Simulation summary

G0W0@r2SCAN predicts that Ag2In2GeS6 in #9 (gap: G0W0, wavelength: 589, thickness: 500) has a one-shot GW gap Eg to which the spectrum is adjusted of 2.20 eV. Measurements on it find a band gap of 2.3 eV (monoclinic).
G0W0@r2SCAN gives cubic cadmium indium sulfide (gap: G0W0, wavelength: 480, thickness: 500) a one-shot GW gap Eg to which the spectrum is adjusted of 2.50 eV. Experimentally, CdIn2S4 (Fd-3m) has a band gap of 2.3 eV (thiospinel, powder, UV-vis/NIR diffuse reflectance).